{"compound": "CmF4", "space_group": "Imma, orthorhombic", "method": "r²SCAN", "E_form [eV atom⁻¹]": -3.4}
{"compound": "YbIF", "space_group": "P4/nmm, tetragonal", "method": "PBE", "E_form [eV atom⁻¹]": -2.6}
{"compound": "chalcostibite copper antimony disulfide", "space_group": "Pnma, orthorhombic", "method": "PBE", "E_form [eV atom⁻¹]": -0.3, "expt.": "formation enthalpy = -127 kJ/mol (at 298 K, by electromotive force measurements)"}
{"compound": "PdRhSe2I2", "space_group": "C2/m", "method": "r2SCAN+rVV10", "E_form [eV atom⁻¹]": -0.4}
{"compound": "hafnium silicate", "space_group": "I41/amd, tetragonal", "method": "r2SCAN0", "E_form [eV atom⁻¹]": -3.5, "expt.": "formation enthalpy = -2050 kJ/mol, or -3.542 eV/atom (powder, 298 K, drop solution calorimetry)"}
{"compound": "distrontium rhodate", "space_group": "I4/mmm, tetragonal", "method": "r²SCAN", "E_form [eV atom⁻¹]": -2.2}
{"compound": "Ruddlesden–Popper Ti3La2K2O10", "method": "r²SCAN", "E_form [eV atom⁻¹]": -3.3}
{"compound": "antimony trifluoride", "space_group": "Pnma, orthorhombic", "method": "r²SCAN", "E_form [eV atom⁻¹]": -2.5, "expt.": "SbF3 (Ama2): formation enthalpy = -916 kJ/mol (298 K)"}
{"compound": "FeB3O6", "space_group": "P63/m, hexagonal", "method": "r2SCAN+U", "E_form [eV atom⁻¹]": -2.4}
{"compound": "TlScSe2", "space_group": "R-3m", "method": "r2SCAN+rVV10", "E_form [eV atom⁻¹]": -1.5}
{"compound": "Li2VO6As", "space_group": "Pna21, orthorhombic", "method": "r2SCAN+U", "E_form [eV atom⁻¹]": -2.1}
{"compound": "RbOCN", "space_group": "R3m", "method": "r²SCAN", "E_form [eV atom⁻¹]": -1.1}
{"compound": "Co2BaO4", "space_group": "Cmce, orthorhombic", "method": "r2SCAN+U", "E_form [eV atom⁻¹]": -1.6}
{"compound": "strontium iodide", "space_group": "Fm-3m, cubic", "method": "r2SCANh", "E_form [eV atom⁻¹]": -1.9, "expt.": "SrI2 (Pbca): formation enthalpy = -558.1 kJ/mol (298 K)"}
{"compound": "IrPS", "space_group": "Pca21, orthorhombic", "method": "r²SCAN", "E_form [eV atom⁻¹]": -0.9}
{"compound": "ScCs3Cl6", "space_group": "Fm-3m, cubic", "method": "PBE", "E_form [eV atom⁻¹]": -2.1}